DFT results

## In2 N1 P1 (space group P3m1)
PBEsol results
energy of formation: 0.03 eV/atom

## CdSnN2 (space group R3m)
PBE results
remark: doubtful: it includes the strain energy of another functional's geometry
energy of formation: 0.40 eV/atom

## Ge1 Li2 S6 W1 (space group R3)
PBE results
remark: doubtful: it includes the strain energy of another functional's geometry
energy of formation: -0.59 eV/atom

## Cu2SiO3 (space group Cmc21)
PBEsol results
remark: doubtful: it includes the strain energy of another functional's geometry
energy of formation: -1.50 eV/atom

## Ag1 K1 O1 (space group F4̄3m)
PW91 results
energy of formation: -0.41 eV/atom

## Ag5 Au4 Sn3 (space group P3m1)
PW91 results
remark: doubtful: it includes the strain energy of another functional's geometry
energy of formation: -0.01 eV/atom

## Si4 Ti3 Zr1 (space group Pm)
revTPSS results
remark: doubtful: it includes the strain energy of another functional's geometry
energy of formation: -0.90 eV/atom

## Cd1 Hg1 S1 Se1 (space group P3m1)
PBE+D3(BJ) results
energy of formation: -0.41 eV/atom

## YAgOS (space group I-4m2)
PBE results
energy of formation: -1.52 eV/atom

## Al1 N4 Sc2 Y1 (space group P2/m)
PBEsol results
energy of formation: -1.74 eV/atom

## β-Nb2N (space group P-31m)
PBE results
remark: doubtful: it includes the strain energy of another functional's geometry
energy of formation: -0.96 eV/atom
lab value: formation enthalpy = -255.6 kJ/mol, or -0.8832 eV/atom (298.15 K, combustion bomb calorimetry)

## C2 Nb1 Ta1 (space group P6̄)
PBEsol results
energy of formation: -0.11 eV/atom

## Mo1 S4 Zr1 (space group Cmmm)
r2SCAN results
energy of formation: -1.03 eV/atom

## B1 In1 P2 (space group R3m)
PBEsol results
remark: doubtful: it includes the strain energy of another functional's geometry
energy of formation: 0.14 eV/atom

## Ba2 Nb3 O9 Sr1 (space group P3̄m1)
SevenNet-l3i5 (machine-learned potential) results
energy of formation: -2.76 eV/atom

## MnGeO2 (space group C2/m)
rev-vdW-DF2 results
energy of formation: -1.18 eV/atom